Simulation summary

We ran r²SCAN on Co₃Pt₂Cu₃ [P4mm] (-3% isotropic strain within the (001) plane) and found that its net magnetic moment is 0.80 μB/atom.
We ran GGA-PBE on Hf₄VCN₄ [R3m] (remark: doubtful) and found that its net magnetic moment is 0.02 μB/atom.
When FeCoNi [Imm2] (uniaxial strain ∥ [010]: +3%) is calculated with revTPSS, the net magnetic moment is 1.60 μB/atom. Experiment gives unstrained Fe0.333Co0.333Ni0.333 (alloy, Fm-3m) a saturation moment per atom of 1.702 μB (5 K, SQUID magnetometry).
We ran RPBE on MnFeCo₃Pd₃ [P4mm] (+0.8% isotropic strain within the (001) plane) and found that its net magnetic moment is 1.61 μB/atom.
When K₂NiO₂ [I4/mmm] (-1.2% isotropic strain within the (001) plane) is calculated with GGA-PBEsol, the net magnetic moment is 0.40 μB/atom.
When CrCTe [Cmc2₁] (lattice parameters set to MoCTe values) is calculated with GGA-PBE, the net magnetic moment is 0.74 μB/atom.
When Mn₂STe [Cm] is calculated with HSE, the net magnetic moment is 0.00 μB/atom.
We ran GGA-PBEsol on CsTiOSe [Pmm2] and found that its net magnetic moment is 0.25 μB/atom.
When RuCoAs [Pnma] is calculated with GGA-PBE, the net magnetic moment is 0.20 μB/atom.
When CrFePtPd [Pmm2] (strained +1.12% in shear between [001] and [010]) is calculated with r²SCAN, the net magnetic moment is 0.00 μB/atom.
We ran GGA-PBE on TaMnMoP3 [R3] (on the lattice of TaWMoP3) and found that its net magnetic moment is 0.36 μB/atom.
We ran HSE on Li₄Co₃OF₈ [Cm] (+2% isotropic strain within the (100) plane) and found that its net magnetic moment is 0.56 μB/atom.